Co2Ni3Cu (No. 164); PBEsol; energy of formation: 0.05 eV/atom
SnPtS2Te2 (Imm2); WC (remark: doubtful: it includes the strain energy of another functional's geometry); energy of formation: -0.25 eV/atom
TiNb2Ni3Cu3Al3 (No. 44); MACE-MPA-0 (machine-learned potential); energy of formation: -0.35 eV/atom
holmium nickel borocarbide (No. 139); PBEsol; energy of formation: -0.54 eV/atom
ordered Cd0.4Zn0.6Se0.2S0.2Te0.6 (No. 8); r2SCAN; energy of formation: -0.62 eV/atom
rutile-type iridium oxide; r2SCAN; energy of formation: -0.95 eV/atom; vs observed: formation enthalpy = -58 kcal/mol, or -0.838 eV/atom (298 K)
Mn8Co (No. 139); PET-OMat-S (machine-learned potential) (remark: not the ground state); energy of formation: -0.02 eV/atom
Li9Sb2As (No. 71); PBEsol; energy of formation: -0.67 eV/atom
ordered Ta0.5Nb0.5N (No. 156); r2SCAN+SOC (remark: doubtful: it includes the strain energy of another functional's geometry); energy of formation: -1.27 eV/atom
Pt4TiPd3Si2Ge2 (No. 107); PBEsol; energy of formation: -0.58 eV/atom
Cs4PtO4 (No. 12); HSE06 (remark: doubtful: it includes the strain energy of another functional's geometry); energy of formation: -0.97 eV/atom
RuGa2 (No. 70); r2SCAN+D3(BJ)-ATM; energy of formation: -0.46 eV/atom; vs observed: formation enthalpy = -123 kJ/mol (powder, high-temperature direct synthesis calorimetry)
In3GaTeSe3, sheet; r2SCAN; energy of formation: -0.59 eV/atom
YV2Al4 (No. 139); PET-OMat-S (machine-learned potential); energy of formation: -0.36 eV/atom
PdAgO2 (No. 10); LDA; energy of formation: -0.60 eV/atom
Co4PtNi15 (No. 123); MACE-MPA-0 (machine-learned potential); energy of formation: 0.00 eV/atom
ordered CuAl0.75Ga0.25Te2 (No. 5); PBEsol; energy of formation: -0.28 eV/atom
Y2NBr3 (C2/m); SevenNet-l3i5+D3(BJ) (machine-learned potential); energy of formation: -2.07 eV/atom
La3O8 (No. 162); SevenNet-l3i5 (machine-learned potential); energy of formation: -1.61 eV/atom
ZrPd2Au (No. 139); r2SCAN; energy of formation: -0.76 eV/atom
RbMo3Se3 (No. 176); r2SCAN; energy of formation: -0.85 eV/atom
HfVS2Se2 (No. 6), freestanding sheet, layer number N = 1; r2SCAN (remark: doubtful: it includes the strain energy of another functional's geometry); energy of formation: -1.25 eV/atom
TiNbCN (C2/m); r2SCAN; energy of formation: -1.24 eV/atom
Cs3Au2Br (P4/mmm); LDA (remark: doubtful: it includes the strain energy of another functional's geometry); energy of formation: -0.76 eV/atom